Calculated properties

VIrO4 (vanadium iridium oxide) (space group I4_1md); PBE+U; maximum spin magnetic moment on a single atom 1.290 μB
intermetallic Li2Ni3Ga (space group R-3m); PET-OMat-S (machine-learned potential); heat of formation -0.21 eV/atom
intermetallic KAl2Ga (space group F-43m); SCAN; V/N 21.8 Å³ per atom
intermetallic HfZr2Cr (space group Pmmm); DFT (PBEsol); heat of formation 0.27 eV/atom
TaVC2 (tantalum vanadium carbide) (space group P-6m2); RPBE; V/N 10.3 Å³ per atom
AlB5N6 (space group Amm2); GFN1-xTB (tight binding) (remark: doubtful: it relaxed to a cell whose proportions differ from the given one's by over 8%); calculated minimum vertical band gap 1.797 eV
Ge3Si3N8 (space group P-6); DFT (r2SCAN); a-axis lattice constant 7.824 angstrom; lattice parameter c 2.991 angstrom; ρ 4.338 g/cc; mean distance to the closest neighbouring atom 1.761 angstrom
In6WO12 (indium tungsten oxide) (space group R-3); SCAN; heat of formation -1.95 eV/atom
IrMoO5 (space group Amm2); DFT-LDA; calculated bandgap energy 0.00 eV
cubic Laves phase Mn2Zr; DFT (PBE); ρ 7.732 g/cc; mean distance to the closest neighbouring atom 2.624 angstrom; a-axis lattice constant 7.017 angstrom; mean distance d_avg of the 6 nearest atoms from the Mn site 2.481 angstrom
Ag2TlVO4 (silver thallium vanadium oxide) (space group Pmn2_1); PBE+U; V/N 16.6 Å³ per atom
intermetallic MnGa (space group Pm-3m); DFT (PBE) (remark: not the ground state); V/N 14.2 Å³ per atom
Ga3Al3P5As (space group P3m1), -0.5% biaxial strain in the (0001) plane; DFT (PBEsol); harmonic average of the effective mass of holes over crystal directions 0.341 m0; strain energy 0.674 meV atom⁻¹; mean in-plane stress σ∥ (positive = tensile) -0.964 GPa
Ba2BiTaO6 (barium bismuth tantalum oxide) (space group Fm-3m); DFT (r2SCAN); calculated bandgap energy 3.00 eV [expt.: Ba2BiTaO6 (R-3): band gap 3.2 eV (film, 40 nm, optical absorption)]
Ga8In2As5Sb5 (space group Cm), +1% biaxial strain parallel to (001); DFT (PBEsol) (remark: doubtful: the gap is so narrow that the bands may be crossed or inverted); calculated bandgap energy 0.04 eV
K2InAs (potassium indium arsenide) (space group P6_3/mmc); LAK; mean density of states in a window of roughly ±0.2 eV centred on EF 0.391 states/eV per atom
Al2B3Sb5 (space group R3m); PET-OMat-S (machine-learned potential); V/N 22.7 Å³ per atom
Li2HOI (space group Pnma); PBE+D3(BJ); calculated minimum vertical band gap 4.435 eV
Ti2SiO6 (space group C222); SevenNet-0+D3(BJ) (machine-learned potential); heat of formation -2.93 eV/atom
AgAu2Sn (space group Pmm2); MACE-MPA-0 (machine-learned potential); G_VRH 11.03 GPa; Hill-averaged Young's modulus 31.66 GPa
InLuSi2O7 (space group C2); DFT (PBEsol); calculated minimum vertical band gap 3.498 eV
TiO2 (titanium dioxide) (space group Fd-3m), ε = -2.4% along [001], all other strain components zero; GW (G0W0@PBE); calculated minimum vertical band gap 5.485 eV [expt.: unstrained TiO2 (anatase, I41/amd): smallest direct gap 3.5 eV]
cubic perovskite cesium lead bromide, [110] axis strained uniaxially by +3%; LAK (remark: doubtful: the result may have an error that comes from the set-up or the analysis); electron effective mass 0.27 m0
CdK2Se2O6 (space group R-3m), -0.5% biaxial strain parallel to (0001); DFT (PBE); εs 10.4
Sb2Se2Te, sheet, -1.5% in-plane biaxial strain; DFT (PBE); strain energy 3.560 meV atom⁻¹; mean in-plane 2D stress (positive = tensile) -1.313 N/m
orthorhombic zinc germanium nitride (space group Pna2_1), under +4.5% shear between [001] and [010]; DFT (PBEsol); electron effective mass 0.18 m0
Rh (rhodium) (space group P6_3/mmc); DFT (PBEsol); V/N 13.5 Å³ per atom [expt.: Rh (Fm-3m): volume 13.75 Å³/atom (diffraction)]
Fe2Ge3Si (space group Fmm2), under +3% shear between [001] and [010]; DFT (PBEsol); magnetic moment 0.00 μB per atom
intermetallic HfAl2 (space group Fd-3m); DFT (r2SCAN); mean density of states in a window of roughly ±0.2 eV centred on EF 0.240 states/eV per atom; G_VRH 105.7 GPa; Hill-averaged Young's modulus 248.9 GPa; elastic stiffness c11 282.0 GPa; elastic stiffness c12 52.17 GPa; elastic stiffness c44 99.91 GPa
CO2 (space group P3221); MS2 (remark: doubtful: it includes the strain energy of another functional's geometry); total-energy difference E − E_P6422 -179.6 meV atom⁻¹
villiaumite (sodium fluoride), +2% biaxial strain parallel to (111); PBE0@PBE; calculated bandgap energy 8.83 eV [expt.: unstrained NaF (NaCl structure, Fm-3m): band gap 11.6 eV]
TaSi5Ge6 (space group P-4m2); DFT (PBEsol); a-axis lattice constant 3.907 angstrom; lattice parameter c 17.14 angstrom; ρ 4.803 g/cc; mean distance to the closest neighbouring atom 2.409 angstrom; smallest first-neighbour distance of germanium 2.395 angstrom; distance from germanium to the furthest atom in its first coordination sphere 2.535 angstrom